Simulation summary

## Pt8Cu3AgGa4 in Immm, at 2.5 GPa
CHGNet 0.3.0 (machine-learned potential) results
mean atomic volume: 14.5 A^3/atom

## Ni2AgCuIn8 in P422
HSE12+SOC results
mean atomic volume: 19.9 A^3/atom

## CdHg3Te4 in Pmn21, no. 31, -1.5% biaxial strain in the (001) plane
PET-OMAD-S (machine-learned potential) results
mean atomic volume: 33.9 A^3/atom

## rock-salt indium monotelluride, +1% uniaxial strain along [110]
r2SCAN+D3(BJ) results
mean atomic volume: 29.4 A^3/atom
experiment: unstrained InTe (Fm-3m): volume 29.22 Å³/atom (diffraction)

## C12H4F4At2O2 in P-1
rVV10 results
mean atomic volume: 13.9 A^3/atom

## Ru3PtAl4 in R-3m, -1.5% biaxial strain in the (0001) plane
DFT-r2SCAN results
mean atomic volume: 13.1 A^3/atom

## MgCd4S3Te2 in R3m, no. 160, -1.5% uniaxial strain along [0001]
DFT-PBEsol results
mean atomic volume: 27.9 A^3/atom

## MgSn3C4N8 in R-3m
DFT (LDA) results
mean atomic volume: 14.0 A^3/atom

## ZnGeH6 in R-3, no. 148
WC results
mean atomic volume: 10.5 A^3/atom

## V4ZnAlC2 in P-6m2, no. 187, +3% uniaxial strain along [1-100]
DFT-HSE06 results
mean atomic volume: 11.9 A^3/atom

## Rb2LiCrI6 in P-3m1, no. 164, -2.25% biaxial strain in the (0001) plane
MACE-MPA-0 (machine-learned potential) results
mean atomic volume: 38.6 A^3/atom

## Ta5Rh in Cmmm, no. 65, +2% uniaxial strain along [100]
PET-OMAD-S (machine-learned potential) results
mean atomic volume: 17.0 A^3/atom